Calculated properties

Ir1 Pd1 Si4 Ti2 in Pm; r²SCAN; density of electronic states g(E) within roughly 0.4 eV on either side of the Fermi level 0.414 states/eV per atom
Co2 Pd1 in P-3m1, substitutional iron impurity at the cobalt site, 1 in 18; LDA; density of electronic states g(E) within roughly 0.4 eV on either side of the Fermi level 1.083 states/eV per atom; spin polarization ratio near the Fermi energy -41.45 %; total spin moment ms of the cell 32.75 μB; maximum spin magnetic moment on a single atom 2.540 μB
Pt1 S2 in P-3m1, 2D sheet, 3 layers; HSE06; computed minimum direct band gap 1.734 eV
hexagonal Ti3Sn; PBEsol; lattice parameter a 5.835 Å; c-axis length 4.698 Å [experimental value: a = 5.916, c = 4.764 Å (hexagonal D0_19, literature value)]
Cu1 O2 Sn1 in P4mm, 2D sheet, 3 layers; r²SCAN (remark: doubtful); work function φ 5.0 eV
Al3 Ga2 N6 Sc1 in Cm, neutral missing nitrogen atom (site 3 of 6), 36-atom cell, from the pure elements; PET-OMat-S (machine-learned potential); formation enthalpy 4.1 eV
eta-AuSn4 in Ccce, (001) surface plane, 13.1 Å film; PW91 (remark: doubtful: it includes the strain energy of another functional's geometry); specific surface energy 0.5 J/m²
w-BN in P6_3mc, substitutional zinc impurity at the boron site, 1 in 18; PBEsol0; computed largest Eg near the Fermi energy 5.758 eV; computed energy of the lowest unoccupied state relative to the highest occupied state 0.000 eV [experimental value: undoped BN (hexagonal, P63/mmc): band gap = 6.5 eV (approximate value)]